DFT results

According to HSE, rhombohedral ordered Ba₀.₇₅Ca₀.₂₅Si₂ in R32 has a calculated E_gap of 0.22 eV.
At the AM05 level, orthorhombic Co₅Si in Amm2 shows a calculated E_gap of 0.00 eV.
According to SCAN0, rhombohedral ordered AlP₀.₆As₀.₄ in R3m (-2.4% isotropic strain within the (0001) plane) has a calculated E_gap of 2.67 eV.
At the CAM-B3LYP level, triclinic BiBrCl₅InRb₂ in P1 shows a calculated E_gap of 5.65 eV.
According to HSEsol, orthorhombic AlGaNP in Pmc2₁ has a calculated E_gap of 1.01 eV.
According to DSH, orthorhombic tantalum pentoxide in Cmmm ([001], [100] shear strain component = +1.5%) has a calculated E_gap of 4.65 eV. As measured, Ta2O5 (phase not stated) has a band gap of 4.0 eV (n-type).
According to HSE12+SOC, Ta5W in P4/mmm has a calculated E_gap of 0.00 eV.
At the GLLB-SC level, CsSiS3 in P-1 (-1.5% uniaxial strain along [100]) shows a calculated E_gap of 4.17 eV.
According to HSE, orthorhombic BGa₃P₃Sb in Amm2 (at the lattice parameters of Al₃BP₃Sb) has a calculated E_gap of 1.50 eV.
According to HSE06+D3(BJ), HfPtS4 in P-3m1 has a calculated E_gap of 1.38 eV.
According to GGA-PBEsol, tetragonal ScSiY in P4/nmm has a calculated E_gap of 0.00 eV.
According to GGA-PBEsol, triclinic AlGaSe₃TeZn in P1 has a calculated E_gap of 1.57 eV.
At the DD-r2SCANH level, monoclinic C₃IN in P2₁/m shows a calculated E_gap of 5.56 eV.
According to HSE, rhombohedral AuCs₃SSe in R3c has a calculated E_gap of 2.94 eV.
According to HSE, hexagonal Ca₂GaSiZn₂ in P-6m2 has a calculated E_gap of 0.00 eV.
According to HISS, monoclinic GeNbSi₃Ti in C2 has a calculated E_gap of 0.00 eV.
According to HSE, AlN in F-43m (at 1.5 GPa) has a calculated E_gap of 4.64 eV. Experimentally, AlN (zincblende, F-43m) at ambient pressure has a band gap of 5.34 eV.
At the mBJ level, monoclinic AlAs₃B₂InP in Cm shows a calculated E_gap of 0.75 eV.
According to GGA-PBEsol, rhombohedral AgCaCl₆NaPb in R3 has a calculated E_gap of 3.57 eV.
At the HSE12 level, monoclinic lanthanum diselenide in C2/m shows a calculated E_gap of 2.27 eV. Experiment gives LaSe2 (P21/c) a band gap of 1.06 eV (film, optical transmission).
At the DFT-LDA level, hexagonal tin diselenide in P6₃/mmc shows a calculated E_gap of 0.00 eV. Experimentally, SnSe2 (P-3m1) has a band gap of 1.02 eV.
At the r²SCAN level, open-framework silicon (Si24) (-1.6% uniaxial deformation along [010]) shows a calculated E_gap of 0.60 eV. In the lab, unstrained Si (Cmcm) shows a band gap of 1.29 eV (powder, optical absorption edge).
According to r²SCAN, tetragonal B₂La₂N₂NiPt in P-4m2 has a calculated E_gap of 0.00 eV.
At the rVV10 level, trigonal ordered PtSe₁.₅Te₀.₅ in P3m1 (at 2 gigapascals) shows a calculated E_gap of 0.00 eV.
According to HSE03, SrPbZn2O2S2 in P3m1 has a calculated E_gap of 3.13 eV.
According to DD-PBE0, trigonal I₂SSr₂ in P-3m1 has a calculated E_gap of 4.81 eV.
At the DFT-LDA level, rhombohedral S₃SbSc in R3c shows a calculated E_gap of 1.27 eV.
According to HSE, cubic AgHfMgZn in F-43m has a calculated E_gap of 0.00 eV.
According to r²SCAN, hexagonal BeLiSb in P6₃mc has a calculated E_gap of 1.16 eV.
According to HSE, monoclinic CrGaO₈V₂ in C2/m has a calculated E_gap of 3.98 eV.
At the DD-r2SCANH level, Pb2SnSeTe2 in Imm2 shows a calculated E_gap of 0.54 eV.
According to r²SCAN, tetragonal CdMgO₄Zn₂ in I-4m2 has a calculated E_gap of 0.90 eV.